Simulation summary

In the lab, AlCl3 (C2/m) shows a volume of 22.09 Å³/atom (diffraction). We ran rev-vdW-DF2 on AlCl3 (space group C2/m) and found that its volume is 22.1 Å³/atom.
When Al4Ga2SbPAs4 (space group C222) is calculated with PBE, the mean electron effective mass is 0.10 m_e.
When B substituting for Si in Ge7Si (space group R3) (1 in 4) is calculated with LDA, the density of states within about 0.4 eV of the Fermi level is 0.160 states/eV per atom.
We ran TPSS on LaLuY2O6 (space group Cm) (remark: doubtful: it includes the strain energy of another functional's geometry) and found that its energy of mixing from LaYO3 and LuYO3 in the C2/m structure is 8.428 meV/atom.
We ran PET-OMat-S+D3(BJ) (machine-learned potential) on a two-dimensional crystal of Sb2Te3 (space group R-3m) (1 layer) and found that its formation energy is -0.05 eV/atom.
As measured, bulk AlN (zincblende, F-43m) has a band gap of 5.34 eV. We ran RPBE on a (110) slab of zincblende AlN (9.3 Å film) and found that its calculated band gap is 2.77 eV.
We ran PET-OMat-S (machine-learned potential) on a neutral Bi-site vacancy in Bi3Sr4 (space group I-43d) (28-atom cell, Bi-rich) and found that its formation energy is 0.57 eV.
We ran PBE0@PBE on a neutral O-site vacancy (next to 3 Mg and 3 Zn) in ZnMg2O3 (space group P2_1/m) (24-atom cell) and found that its calculated widest gap near the Fermi level is 4.006 eV and its calculated gap between filled and empty levels is 4.006 eV.
We ran PBE on In3Au3Hf2 (space group P-4m2) and found that its volume is 20.3 Å³/atom.
When a (110) slab of ZnNiSb (space group F-43m) (10.3 Å film) is calculated with PBE, the calculated band gap is 0.00 eV.
We ran PBEsol on a neutral Sn-on-Mg antisite (site 2 of 2) in ordered MgSn0.5Ge0.5O3 (space group R3) (40-atom cell, from the pure elements) and found that its formation energy is 5.59 eV.
We ran PBE on a (110) slab of Zn2SO (space group P4/mmm) (4.7 Å film) (remark: doubtful: it includes the strain energy of another functional's geometry) and found that its surface energy is -0.17 J/m2.
We ran r2SCAN on Ge2Si (space group P3m1) and found that its calculated band gap is 0.75 eV.
We ran PET-OMAD-S (machine-learned potential) on the (11-20) surface of Mg3ZnS4 (space group R-3m) (3.6 Å film) and found that its surface energy is 0.39 J/m2.
We ran SevenNet-0 (machine-learned potential) on LiAg3C2O6 (space group P1) (remark: doubtful: the cell and its end members may not have kept one structure) and found that its energy of mixing from Ag2CO3 and Li2CO3 in the P21/m structure is 18.76 meV/atom.
We ran PBEsol on Ga-site Cd (site 3 of 4) in ordered Ga0.625Al0.375N (space group Cm) (1 in 10) and found that its lattice constant a is 10.35 Å, its lattice constant b is 6.342 Å, its lattice constant c is 7.548 Å, its mean distance from the doped site to its 4 nearest neighbours is 2.155 Å and its change in volume per atom is 2.231 %.